Simulation summary

(NHCl2)(Cl2) (C2/m, #12) by r2SCAN+D3 → net magnetization 0.00 μB per atom
Ti2Cr3Si (P6_3/mmc, #194) by r2SCAN → volumetric mass density 5.86 g/cm3, energy relative to competing phases 140 meV atom⁻¹, E_coh 4.30 eV per atom, DOS at the Fermi level 0.89 per eV per atom
SrCa3S4 (R-3m, #166) by HSEsol → volume 23.5 Å3/atom
NaCuSe2 (Pnnm, #58) by r2SCAN → net magnetization 0.00 μB per atom
Li2CrTcO4 (Cm) by r2SCAN+rVV10 → net magnetization 0.12 μB per atom
AsCl5 (P-43m, #215) by r2SCAN+D4 → calculated minimum direct energy gap 2.00 eV
BiSI (I4_1md, #109) by r2SCAN → volume 35.5 Å3/atom; vs observed: BiSI (Pnma): volume = 29.62 Å³/atom (diffraction)
LiBeOF (P-3m1, #164) by HSE06 → calculated electronic band gap 9.71 eV
SrMn2H6 (I41md) by r2SCAN → net magnetization 0.79 μB per atom
KMoF4 (P2_1/c, #14) by a test of r2SCAN+U's magnetic order (no splitting calculated) → HSE06 mean altermagnetic band splitting 0.000 eV
Mg2VCl6 (P-31m, #162) by r2SCAN+U+rVV10 → calculated electronic band gap 3.54 eV
FeGa2CrO6 (Pc, #7) by r2SCAN+U → volume 9.8 Å3/atom
SrTcSi (P4/nmm, #129) by PBE → volume 25.2 Å3/atom
PdSc6I10 (P-1, #2) by r2SCAN+rVV10 → ΔHf -1.25 eV per atom
NiZr2S3 (P6_3/mmc, #194) by the learned potential PET-OMATPES, at its own relaxed structure and not DFT's → MLIP-relaxed volume 19.04 Å3/atom, E_f (MLIP energies, MLIP-relaxed geometries) -1.393 eV per atom, MLIP energy above competing phases (MLIP-relaxed structures) 154 meV atom⁻¹
Li3TaS4 (P2/c, #13) by HSE06 → volume 17.0 Å3/atom
BaPd2As2 (P4/nmm, #129) by r2SCAN → volume 21.1 Å3/atom
Li3Fe2V3O8 (C2/m) by r2SCAN+U (remark: the magnetic order is undecided) → maximum local magnetic moment 3.45 μ_B, magnetic polarization J 0.47 T, lowest energy among non-FM spin configurations, referenced to FM -45 meV per magnetic atom
LuFeO3 (Pnma, #62) by r2SCAN+rVV10 → volumetric mass density 7.79 g/cm3, energy relative to competing phases 15 meV atom⁻¹, E_coh 6.44 eV per atom; vs observed: density = 8.46 g/cm³ (single crystal, X-ray density, X-ray diffraction)
BaBiAs2 (C2/m, #12) by r2SCAN → volume 31.3 Å3/atom
Cs2KCrCl5 (I4/mcm, #140) by PBE → net magnetization 0.00 μB per atom
MnIrF6 (R-3, #148) by r2SCAN → net magnetization 0.50 μB per atom
MgBe2P2 (P-3m1) by r2SCANh → net magnetization 0.00 μB per atom
FeSbO2F4 (Cc, #9) by r2SCAN+U → maximum local magnetic moment 3.88 μ_B, magnetic polarization J 0.00 T, lowest energy among non-FM spin configurations, referenced to FM -42 meV per magnetic atom